Calculated properties

With PET-OMat-S (machine-learned potential), we obtain for C₄CrTiV₂ (R3m, rhombohedral) ((0001) in-plane biaxial strain of -0.75%) a volume per atom of 9.0 Å³/atom.

With DFT (r2SCAN), we obtain for MoNb₄Ti (F-43m, cubic) a volume per atom of 18.2 Å³/atom.

With DFT-PBEsol, we obtain for Au3Ge (I4/mmm) a volume per atom of 17.2 Å³/atom.

Calculations on rhombohedral CuLaO₃ (-1% uniaxial strain parallel to [0001]) with DFT-PBEsol yield a volume per atom of 11.3 Å³/atom. Measurements on unstrained CuLaO3 (R-3c) find a volume of 11.54 Å³/atom (diffraction).

With SG4, we obtain for IrV₇ (I4/mmm, tetragonal) a volume per atom of 13.0 Å³/atom.

Calculations on aluminium arsenate (P1, triclinic) with DFT (r2SCAN) yield a volume per atom of 14.8 Å³/atom. In the lab, AlAsO4 (P3121) shows a volume of 13.68 Å³/atom (diffraction).

With DFT-PBEsol, we obtain for AgAuCs₂S₂ (P-6m2, hexagonal) a volume per atom of 28.1 Å³/atom.

Calculations on lanthanum vanadium trioxide (Imma, orthorhombic) with DFT (r2SCAN) yield a volume per atom of 12.0 Å³/atom. In experiments on LaVO3 (Pnma), the volume is 12.08 Å³/atom (diffraction).

With r2SCAN+D3(BJ)-ATM, we obtain for cubic perovskite potassium niobium oxide a volume per atom of 12.7 Å³/atom. As measured, KNbO3 (P4mm) has a volume of 12.98 Å³/atom (diffraction).

Calculations on elemental nitrogen (C2/c, monoclinic) (at a pressure of 6 GPa) with PET-MAD-S 1.6+D3(BJ) (machine-learned potential) yield a volume per atom of 13.8 Å³/atom.

Calculations on Ni2AuZn (P4/mmm) with HISS (remark: doubtful: the cell isn't fully relaxed) yield a volume per atom of 14.0 Å³/atom.

With r2SCAN+D3(BJ), we obtain for SO2 (Aea2) a volume per atom of 16.9 Å³/atom. As measured, it has a volume of 18.45 Å³/atom (143 K, diffraction).

With DFT-PBEsol, we obtain for C₂MnY (Cmcm, orthorhombic) (moments aligned in the same direction) a volume per atom of 11.7 Å³/atom.

With MACE-MPA-0 (machine-learned potential), we obtain for Ag₃KO₆Rb₂ (P2/m, monoclinic) a volume per atom of 18.0 Å³/atom.

Calculations on Cd₅Hg₃Se₆Te₂ (R3m, rhombohedral) (+1.5% uniaxial strain parallel to [1-100]) with DFT (r2SCAN) yield a volume per atom of 30.8 Å³/atom.

Calculations on C₆H₈I₄Hg₂N₂ (P-1, triclinic) (at a pressure of 4 GPa) with rVV10 yield a volume per atom of 14.7 Å³/atom.

Calculations on GdLa₆Se₈ (Fm-3m, cubic) ((001) in-plane biaxial strain of -1.2%) with DFT-PBEsol yield a volume per atom of 28.1 Å³/atom.

Calculations on TeO2 (C2) with rev-vdW-DF2 yield a volume per atom of 15.1 Å³/atom. Experiment gives TeO2 (P41212) a volume of 14.70 Å³/atom (diffraction).

With DFT-PBEsol, we obtain for AlC₂Nb₂Ti (P6₃/mmc, hexagonal) a volume per atom of 12.8 Å³/atom.

Calculations on LuTaO4 (Cmc21) (+2% uniaxial strain along [001]) with DFT-PBEsol yield a volume per atom of 13.2 Å³/atom. Experiment gives unstrained LuTaO4 (P2/c) a volume of 11.92 Å³/atom (diffraction).

Calculations on Cl₆InY (C2/c, monoclinic) with vdW-DF-cx yield a volume per atom of 27.0 Å³/atom.

With DFT (r2SCAN), we obtain for rhodium aluminide (P2₁3, cubic) a volume per atom of 13.7 Å³/atom.

Calculations on Ga₂Y₃Zn (I4/mmm, tetragonal) ((001) in-plane biaxial strain of -3%) with DFT (r2SCAN) yield a volume per atom of 22.1 Å³/atom.

Calculations on Rh4AuSn3 (P4/mmm) with PET-OMat-S (machine-learned potential) yield a volume per atom of 16.9 Å³/atom.

Calculations on CuZnHgBSe4 (I-4) (-0.5% uniaxial strain along [100]) with hybrid DFT (HSE06) yield a volume per atom of 21.1 Å³/atom.

Calculations on PSe₅Zr₄ (C2/m, monoclinic) ((001) in-plane biaxial strain of +0.8%) with DFT (r2SCAN) yield a volume per atom of 23.5 Å³/atom.

With DFT (r2SCAN), we obtain for CGeLaMn₂Si (P4mm, tetragonal) a volume per atom of 15.7 Å³/atom.

Calculations on Pt4Cd2InGa (P4/mmm) with BEEF-vdW yield a volume per atom of 17.5 Å³/atom.

With hybrid DFT (HSE06), we obtain for zinc tin trioxide (R32, rhombohedral) a volume per atom of 11.4 Å³/atom.

Calculations on Ge₄OSTe₂ (Fmm2, orthorhombic) with DFT (r2SCAN) yield a volume per atom of 27.3 Å³/atom.

With r2SCAN+D3(BJ), we obtain for B₅Bi₂P₂Sb (R3m, rhombohedral) a volume per atom of 16.2 Å³/atom.

With DFT (LDA), we obtain for AsGa₄P₃ (R3m, rhombohedral) a volume per atom of 20.2 Å³/atom.